Q: What does DFT-PBEsol give for LaCuOS in P4/nmm?
A: The V/N is 16.2 Å^3/atom.
In the lab, LaCuOS (P4/nmm) shows a volume of 17.00 Å³/atom (diffraction).

Task: estimate the DFT-PBEsol result for zircon-type scandium phosphate (-0.75% uniaxial strain along [110]).
Answer: wavenumber of the lowest-lying optical phonon at the Brillouin zone centre (negative if imaginary) 118.4 cm^-1, mean clamped-ion dielectric constant 3.844 and static refractive index n(0) averaged over directions 1.961

Task: estimate the DFT-r2SCAN result for Ag2MnCrF7 in Imma, #74.
Answer: magnetic moment 0.73 Bohr magnetons per atom

Task: estimate the MACE-MPA-0 (machine-learned potential) result for Cu3Au-type La3In (+2% biaxial strain in the (110) plane, other dimensions held).
Answer: total energy per atom referenced to zero strain 6.947 meV per atom and mean biaxial stress (tension positive) 1.630 GPa

Task: estimate the RPBE result for CsCuO in I4/mmm, #139 (remark: doubtful: it includes the strain energy of another functional's geometry).
Answer: E_form -0.96 eV atom⁻¹

Q: What does PET-OMat-S (machine-learned potential) give for Sn2Ge5Si in R3m?
A: The V/N is 26.5 Å^3/atom.

Task: estimate the DFT-PBE result for Ba2ZrTiO6 in P4/mmm (+3.6% shear strain between [100] and [001]).
Answer: calculated band-gap energy 1.79 eV
As measured, unstrained Ba2ZrTiO6 (alloy, Pm-3m) has a band gap of 3.3 eV (diffuse reflectance).

Task: estimate the DFT-PBE result for γ-tellurium dioxide in P212121, #19 (-1% biaxial strain in the (100) plane).
Answer: electron effective mass 0.70 m0

Q: What does DFT-PBE give for Mg2AlNbO6 in R3, #146 (R3 order with 77% unlike pairs)?
A: The calculated band-gap energy is 3.56 eV.

Q: What does PBE+D3(BJ) give for Mo2VReS8 in P-6m2 (+1% biaxial strain in the (0001) plane) (remark: doubtful)?
A: The spin polarization ratio near the Fermi energy is 6.08 %.

Task: estimate the DFT-PBEsol result for HfZr2S6 in P-3m1, #164.
Answer: density 5.565 g/cc, mean NN distance 2.531 angstrom, unit-cell parameter a 4.692 angstrom, unit-cell edge length c 8.661 angstrom and mean bond length between the S site and its 4 nearest neighbours 2.682 angstrom

Q: What does DFT-PBE give for ScZr4Fe5In5 in R3m, #160?
A: The V/N is 20.5 Å^3/atom.